r2SCAN+D3(BJ) predicts that a sheet of Sb2SeTe2 (R3m) (1 layer) (remark: doubtful) has an IP of 5.61 eV. HSE06@PBE predicts that a (110) slab of ferroelectric NaNO$_2$ (15.2 Å film) has a calculated E$_g$ of 4.36 eV. Experiment gives bulk NaNO2 (Imm2) an optical gap of 3.14 eV (293 K). DFT-LDA gives Ga1 In3 Se2 Te2 (#8) an enthalpy of formation of -0.35 eV atom⁻¹. r2SCAN meta-GGA gives CrFeNi4S8 (F-43m) a calculated E$_g$ of 0.00 eV. DFT-LDA gives gallium substituting for silicon (GaSi) (site 2 of 3) in Al1 Si3 Ti4 (#6) (8.33% Ga) an electronic DOS in a window of about ±0.4 eV centered on the Fermi energy of 0.545 states/eV per atom. DFT (PBE) gives a (100) slab of Al1 Ga1 (#39) (13.7 Å film) (remark: doubtful) an electronic DOS in a window of about ±0.2 eV centered on the Fermi energy of 0.240 states/eV per atom. WC predicts that a (010) slab of lautite (CuAsS) (#62) (3.8 Å film) (remark: doubtful: it includes the strain energy of another functional's geometry) has a surface energy γ of 0.44 J m-2. DFT-LDA gives a (11$\bar{2}$0) slab of Ag1 Cr1 Te2 (#160) (4.1 Å film) (remark: doubtful: it includes the strain energy of another functional's geometry) a surface energy γ of 0.49 J m-2. r2SCAN meta-GGA gives Mo substituting for W in WS3 (Pm-3m) (1 in 8) a unit cell dimension a of 4.659 Å, an average bond length at the dopant site (6 nearest neighbors) of 2.336 Å and a relative change in volume per atom of 0.060 %. DFT (PBEsol) predicts that a (110) surface slab of Al1 As1 (about 14 Å thick) has an IP of 5.34 eV. DFT (PBE) predicts that Mg1 N2 Ti1 (#62) has a calculated E$_g$ of 0.65 eV. DFT (PBE) predicts that carbon substituting for tin (CSn) (site 1 of 4) in Si2 Sn1 (#8) (12.5% C) has a calculated HOMO-LUMO energy gap ΔE$_{HL}$ of 0.000 eV. PET-OMat-S (machine-learned potential) predicts that a (101) slab of As2 Co2 Sr1 (#139) (3.7 Å film) has a surface energy γ of 0.89 J m-2. HSE06@PBE gives a nanosheet of 2H-GaS (1 layer) a CBM depth below vacuum of 3.51 eV. r2SCAN+D4 gives InSbSe3 (R3m) a direction-averaged hole mass m$_h$ (harmonic mean) of 0.545 m₀. DFT (PBE) predicts that phosphorus substituting for sulfur (PS) (next to 2 Hf and 1 Zr) in a sheet of Hf1 S2 Te2 Zr1 (1 in 12) has a calculated HOMO-LUMO energy gap ΔE$_{HL}$ of 0.000 eV and a calculated largest energy gap near the Fermi level of 0.240 eV. DFT (PBE) predicts that neutral interstitial hydrogen ($\mathrm{H_{i}}$) in Ga1 In1 N2 (#115) (32-atom cell) has a displacement d$_{max}$ of the most displaced host atom of 0.189 Å. DFT (PBE) gives YTaO4 (P21) (remark: doubtful: it includes the strain energy of another functional's geometry) an enthalpy of formation of -3.17 eV atom⁻¹. In experiments on YTaO4 (M' monoclinic, P2/c), the formation enthalpy is -2067 kJ/mol, or -3.571 eV/atom (powder, 298 K, oxide melt solution calorimetry with literature oxide enthalpies). PBEsol+D3 predicts that the (100) surface of InGaAlSb3 (Imm2) (11.1 Å film) has a CBM depth below vacuum of 4.00 eV. DFT (PBEsol) gives the (101) surface of Ni2TlSe2 (I4/mmm) (7.3 Å film) an average distance from each atom to its closest neighbor of 2.358 Å, a film thickness (nucleus to nucleus) of 6.388 Å and a min. internuclear distance of 2.213 Å. HSE06 hybrid DFT gives a neutral vacancy on the platinum sublattice (VPt) in Pt1 Si1 Ti1 (#119) (under -0.8% of biaxial strain in the (001) plane (on the ordered crystal's own axes), 24-atom cell) a calculated largest energy gap near the Fermi level of 0.881 eV and a calculated HOMO-LUMO energy gap ΔE$_{HL}$ of 0.881 eV. r2SCAN+D3(BJ) predicts that a nanosheet of Bi2 Sb2 Se1 Te5 (#6) (3 layers) has a direction-averaged hole mass m$_h$ (harmonic mean) of 0.839 m₀. PBE+D3(BJ) gives Cl2 Hf1 N2 Zr1 (#12) a V/N of 17.0 Å^3/atom. PBE+D3(BJ) gives TaSnSe4 (P-3m1) a unit cell dimension a of 3.645 Å and a unit cell dimension c of 12.14 Å.